Calculated properties

compound & symmetry & system & theory & mean atomic volume [A^3/atom] & lab value \\
\hline
Hf2ZrO & Cc & +1% biaxial strain in the (001) plane & MACE-MPA-0 (machine-learned potential) & 17.7 & - \\
Zn2InPN4 & I-4 & - & HSE06 hybrid DFT & 11.6 & - \\
WPd3Cu2 & P4/mmm & -1% biaxial strain in the (001) plane & PET-OMAD-S (machine-learned potential) & 13.6 & - \\
RbAgSiBr6 & P312 & - & r2SCAN meta-GGA & 34.8 & - \\
NbWMn2 & Fm-3m & - & DFT (PBEsol) & 13.5 & - \\
HP1-SiS2 & P21/c & - & BLYP+D3 & 23.5 & SiS2 (I-42d): volume = 21.34 Å³/atom (diffraction) \\
C7H5Br2NO2 & P-1 & -1% uniaxial strain along [010] & rVV10 & 11.9 & unstrained C7H5Br2NO2 (P-1): volume = 12.35 Å³/atom (293 K, diffraction) \\
Sc2Zr3Co2 & C2/m & at 1.5 GPa & PET-OMat-S (machine-learned potential) & 19.3 & - \\